DFT results

| Crystal | Space group | Method | Volume [Å3/atom] | experiment |
|---|---|---|---|---|
| Hf3Zr2MnSb3 | P63/mcm | r2SCAN+rVV10 | 20 | - |
| OsLaBr | P-3m1 | PBE | 32 | - |
| GdCuGa3 | I4mm | r2SCAN | 18 | volume 17.87 Å³/atom (293 K, diffraction) |
| TbBS3 | P6_3/m | r2SCAN | 23 | TbBS3 (Pna21): volume 19.09 Å³/atom (298 K, diffraction) |
| Al3FeO6 | Pm | r2SCAN | 10 | - |
| AlLuF6 | Fm-3m | HSE06 | 15 | - |
| PCl6 | I4/m | r2SCAN+D4 | 36 | - |
| NiDyGe3 | Cmmm | r2SCAN | 18 | - |
| AlPtZr | P-62m | r2SCAN | 18 | - |
| Cu4Y4K2Se9 | C2/m | r2SCAN | 24 | - |
| Be2WC2 | P-3m1 | r2SCAN | 8 | - |
| GeNb2O6 | Cc | r2SCAN | 13 | - |
| SbI3 | Pnma | r2SCAN+rVV10 | 42 | SbI3 (R-3): volume 42.20 Å³/atom (diffraction) |
| TaMg2LuN4 | P2/c | r2SCAN | 11 | - |
| CrFe2O3F3 | R-3 | r2SCAN+U | 11 | - |
| Cu2Nb3As4 | R3m | r2SCAN | 17 | - |